Calculated properties

HSE06 hybrid DFT run on Zn3RhCa3 [P-1, No. 2], neutral Zn vacancy (7-fold site), 28 atoms per supercell, pure elements as reference (remark: doubtful: it includes the strain energy of another functional's geometry) finished: E_f = 0.46 eV
HSE06 hybrid DFT run on HgAg2GeSe2Te2(110) slab [Fmm2, No. 42], 6.1 Å thick (remark: doubtful: it includes the strain energy of another functional's geometry) finished: surface energy per unit area = 0.31 J/m^2
HSE03+SOC run on HgTl [Pm-3m], (110) surface, 10.6 Å film (remark: doubtful) finished: density of states within about 0.2 eV of the Fermi energy = 0.494 states/eV per atom
r2SCAN+D3(BJ)-ATM run on anatase titanium dioxide(101) slab, 7.0 Å thick finished: IP = 7.98 eV; vs lab value: ionisation energy = 8.07 eV ((101) face, photoelectron spectroscopy)
HSE06 hybrid DFT run on ZrTi3PdAu [I4/mmm] (remark: doubtful: it relaxed to a cell whose proportions differ from the given one's by over 8%) finished: calculated band-gap energy = 0.00 eV
GAM run on Cu6Pd5Fe(001) slab [Immm, No. 71], 17.2 Å thick finished: work function φ = 4.65 eV
HSE06 hybrid DFT run on Ga4NbTiV4 [P4/m, No. 83] finished: volume per atom = 14.7 Å³ per atom
GGA-PBEsol run on Ni2Co3Ir(11-20) slab [P3m1, No. 156], 6.4 Å thick finished: nearest-neighbor distance averaged over all atoms = 2.381 angstrom, extent of the slab's atomic coordinates along the surface normal = 5.162 angstrom, min. internuclear distance = 2.325 angstrom
GGA-PBEsol run on Ag2Rh4Sc2B [I4/mmm, No. 139] finished: bulk modulus K = 179 GPa
TM run on Al8MgSr3 [R3m, No. 160], neutral Sr antisite on the Mg site, 48 atoms per supercell, pure elements as reference (remark: doubtful: it includes the strain energy of another functional's geometry) finished: E_f = -1.16 eV
DFT-LDA run on IrTaSi [P21/m, No. 11] finished: density of states within about 0.4 eV of the Fermi energy = 0.407 states/eV per atom
BEEF-vdW run on Ga4Ca(100) slab [I4/mmm, No. 139], 8.6 Å thick (remark: doubtful: it includes the strain energy of another functional's geometry) finished: surface energy per unit area = 0.54 J/m^2
GGA-PBEsol run on rock-salt calcium oxide, Sc atom occupying a Ca lattice site, Sc doping level: 6.25% (remark: doubtful: the moment doesn't fit the electron count, so bands are partly filled on this k-mesh) finished: net magnetic moment of the simulation cell (spin only) = 0.778 μB, highest spin moment of any atom = 0.110 μB
GGA-PBEsol run on Zn2RuTi3 [P4/mmm, No. 123] finished: bulk modulus K = 154 GPa
HSE06 hybrid DFT run on BiCu3Te4 [Fmm2, No. 42] finished: calculated band-gap energy = 0.00 eV
r2SCAN meta-GGA run on AuNiPt4 [P4/mmm, No. 123] finished: unit-cell parameter a = 2.773 angstrom, cell length c = 11.65 angstrom, D_calc = 19.21 g/cm^3, nearest-neighbor distance averaged over all atoms = 2.685 angstrom, min. internuclear distance = 2.597 angstrom
PET-OMat-S (machine-learned potential) run on Zr2GaSeS3 [C2/m] finished: bulk modulus K = 34 GPa
r2SCAN meta-GGA run on ScPtGa [Pnma], (010) surface, 4.3 Å film finished: density of states within about 0.2 eV of the Fermi energy = 0.684 states/eV per atom
GGA-PBEsol run on tantalum(001) slab [Im-3m, No. 229], 4.9 Å thick finished: surface energy per unit area = 2.75 J/m^2; vs lab value: Ta (bcc, Im-3m): mean surface energy = 2.8 J/m²
GGA-PBEsol run on RhCaSb2(11-20) slab [R3m, No. 160], 4.3 Å thick finished: surface energy per unit area = 0.86 J/m^2
BEEF-vdW run on NbTa2TiC4(110) slab [P4mm, No. 99], 4.4 Å thick (remark: doubtful: it includes the strain energy of another functional's geometry) finished: surface energy per unit area = 1.83 J/m^2
DD-r2SCANH run on Zn3CdS2Se2 [Amm2, No. 38], As atom occupying a S lattice site (next to 2 Cd and 2 Zn), As doping level: 25% finished: calculated energy separation between the highest filled and lowest empty states = 0.000 eV
HSE06 hybrid DFT run on Cd2HgTe3 [Cc] finished: unit-cell parameter a = 8.038 angstrom, length of lattice vector b = 13.92 angstrom, cell length c = 8.041 angstrom, D_calc = 6.330 g/cm^3, nearest-neighbor distance averaged over all atoms = 2.841 angstrom, β (conventional cell) = 109.5 deg
r2SCAN meta-GGA run on CoNi2CuPt [C2] finished: density of states within about 0.4 eV of the Fermi energy = 0.913 states/eV per atom, spin polarisation near the Fermi level = -65.05 %, highest spin moment of any atom = 2.045 μB, E_mix (ref. CoNi2Cu2 and CoNi2Pt2, both Imm2) = -14.47 meV per atom
GGA-PBEsol run on ZnNi2Co(10-10) slab [R-3m, No. 166], 5.8 Å thick finished: work function φ = 4.71 eV
AM05 run on Zn2Ni4Y2La [C2/m, No. 12], Ti atom occupying an Y lattice site, site fraction 1/8 finished: density of states within about 0.4 eV of the Fermi energy = 0.744 states/eV per atom
HSE12s run on CuNi2Ti(100) slab [Pmmn, No. 59], 4.2 Å thick (remark: doubtful: it includes the strain energy of another functional's geometry) finished: surface energy per unit area = 1.97 J/m^2
GGA-PBEsol run on MoKCs2BrCl5 [I4mm, No. 107] finished: volume per atom = 31.5 Å³ per atom
r2SCAN+D3(BJ)-ATM run on Sc5Ge3 [Fmmm], neutral H interstitial, 32-atom cell finished: density of states within about 0.4 eV of the Fermi energy = 0.907 states/eV per atom
r2SCAN meta-GGA run on V2MoO6 [P42/mnm], (100) surface, 7.0 Å film finished: density of states within about 0.2 eV of the Fermi energy = 0.242 states/eV per atom, spin polarisation near the Fermi level = 99.04 %
HSE06@PBE run on Ba2MgSO6 [Fm-3m], (110) surface, 5.5 Å film finished: electron affinity χ = 2.77 eV
GGA-PBEsol run on Mn2AuC [P63/mmc], neutral Au vacancy, 32-atom cell, from the pure elements finished: E_f = 1.69 eV